DFT results

C₁₀H₅ClO₃ in #2 / r2SCAN+rVV10 / gap slope with pressure -114 meV/GPa / computed gap slope with log volume 1.59 eV / computed least direct gap slope with log volume 1.29 eV / hydrostatic bulk modulus 14.0 GPa
Ba₃Sc(CO₃)F₇ in #63 / DFT-r2SCAN / gap slope with pressure 28.6 meV/GPa / computed gap slope with log volume -1.79 eV / computed least direct gap slope with log volume -1.90 eV / hydrostatic bulk modulus 62.8 GPa
CaYPS in #160 / DFT-r2SCAN / gap slope with pressure -46.7 meV/GPa / computed gap slope with log volume 3.29 eV / computed least direct gap slope with log volume 2.68 eV / hydrostatic bulk modulus 70.5 GPa
Ba(ClO₄)₂·3H₂O in #176 / DFT-r2SCAN / gap slope with pressure 123 meV/GPa / computed gap slope with log volume -3.38 eV / computed least direct gap slope with log volume -3.16 eV / hydrostatic bulk modulus 27.6 GPa
stannite-type Cu₂FeGeSe₄ / DFT-r2SCAN / gap slope with pressure 7.2 meV/GPa / computed gap slope with log volume -0.49 eV / computed least direct gap slope with log volume -1.39 eV / log moment slope with log volume 0.18 / hydrostatic bulk modulus 68.1 GPa
CsKAuSb in P21/m / r2SCAN+rVV10 / gap slope with pressure 67.1 meV/GPa / computed gap slope with log volume -1.27 eV / computed least direct gap slope with log volume -0.55 eV / hydrostatic bulk modulus 18.9 GPa
K3SiSe3 in C2/m / r2SCAN+rVV10 / gap slope with pressure 112 meV/GPa / computed gap slope with log volume -2.49 eV / computed least direct gap slope with log volume -2.05 eV / hydrostatic bulk modulus 22.2 GPa
MgZn₂S₃ in #44 / DFT-r2SCAN / gap slope with pressure 63.8 meV/GPa / computed gap slope with log volume -4.57 eV / computed least direct gap slope with log volume -4.57 eV / hydrostatic bulk modulus 71.5 GPa
CuBF₄ (copper(I) tetrafluoroborate) in #14 / DFT-r2SCAN / gap slope with pressure -50.0 meV/GPa / computed gap slope with log volume 0.81 eV / computed least direct gap slope with log volume 0.76 eV / hydrostatic bulk modulus 16.2 GPa
CsCuRhF₆ in #74 / DFT-r2SCAN / gap slope with pressure 10.8 meV/GPa / computed gap slope with log volume -0.60 eV / computed least direct gap slope with log volume -0.73 eV / log moment slope with log volume 0.20 / hydrostatic bulk modulus 55.6 GPa
Co₂TiO₄ (cobalt orthotitanate) in #74 / r2SCAN+U / gap slope with pressure -18.3 meV/GPa / computed gap slope with log volume 3.20 eV / computed least direct gap slope with log volume 2.86 eV / log moment slope with log volume 0.11 / hydrostatic bulk modulus 174 GPa; vs experiment: Co2TiO4 (alloy, Fd-3m): bulk modulus 162 GPa (ultrasonic pulse echo)
C4H12N14O2 in P21/c / r2SCAN+rVV10 / gap slope with pressure -31.1 meV/GPa / computed gap slope with log volume 0.57 eV / hydrostatic bulk modulus 18.3 GPa